Computed values

* In3AsSb2 (Imm2), +0.75% biaxial strain in the (001) plane: r2SCAN+D3(BJ)-ATM volume 33 A^3/atom
* SiAs2O7 (P6_3/m, hexagonal): DFT (PBEsol) volume 13 A^3/atom
* SnSiGe (Cm, monoclinic), (100) biaxial strain, ε = +1.6%: GFN1-xTB (tight binding) volume 26 A^3/atom
* NbZrO4 (Pc, monoclinic): DFT (PBE) volume 12 A^3/atom
* Hf3TiN2 (Amm2, orthorhombic): MACE-MPA-0 (machine-learned potential) volume 15 A^3/atom
* cubic zirconium mononitride: PET-OMAD-S (machine-learned potential) volume 12 A^3/atom [experimental value: volume = 11.99 Å³/atom (diffraction)]
* AlGaAs2 (Cm, monoclinic): SevenNet-l3i5 (machine-learned potential) volume 24 A^3/atom
* W2MoS9 (Cmmm), at 4.5 GPa: PET-OMAD-S (machine-learned potential) volume 26 A^3/atom
* Mg4CdZnAs4 (Pm, monoclinic), (100) biaxial strain, ε = -1%: PET-OMat-S+D3(BJ) (machine-learned potential) volume 20 A^3/atom
* PdAuAgBi (R-3m): DFT (PBE) volume 20 A^3/atom
* fcc elemental iron (Fm-3m, cubic): CHGNet 0.3.0 (machine-learned potential) (remark: not the ground state) volume 11 A^3/atom [experimental value: volume = 11.58 Å³/atom (diffraction)]
* TiSi2O6 (C222), -2.4% uniaxial strain along [010]: DFT (r2SCAN) volume 15 A^3/atom